Simulation summary

AgInSnTe4 (I-4) by DFT-PBEsol => conduction-band effective mass 0.05 m_0
W4Se5S3 (Cm), -0.75% uniaxial strain along [010] by r²SCAN+D3(BJ) => calculated energy gap 1.09 eV
Sn3Cl4Br2 (#164) by r²SCAN+rVV10 => volume 30.5 Å^3/atom
Ir4Mn (#166) by DFT-PBEsol (remark: not the ground state) => DOS near E_F (about ±0.2 eV) 1.038 states/eV per atom, spin polarization around the Fermi energy 1.64 %, maximum local spin moment 0.939 μ_B
Nb3Mn5Co3Ga (#156) by OFR2 (remark: doubtful: it includes the strain energy of another functional's geometry) => formation energy per atom -0.17 eV/atom
B1 yttrium arsenide by PET-MAD-S 1.6 (machine-learned potential) => volume 24.6 Å^3/atom; vs experiment: volume = 24.21 Å³/atom (diffraction)
SnSeO (#144), biaxial ε_∥ = +1%, (0001) plane by B1WC => calculated lowest direct band-gap energy E_dir 2.281 eV
C4H7I2NS2 (#9), at p = 5 GPa by rVV10 (remark: doubtful) => conduction-band effective mass 4.43 m_0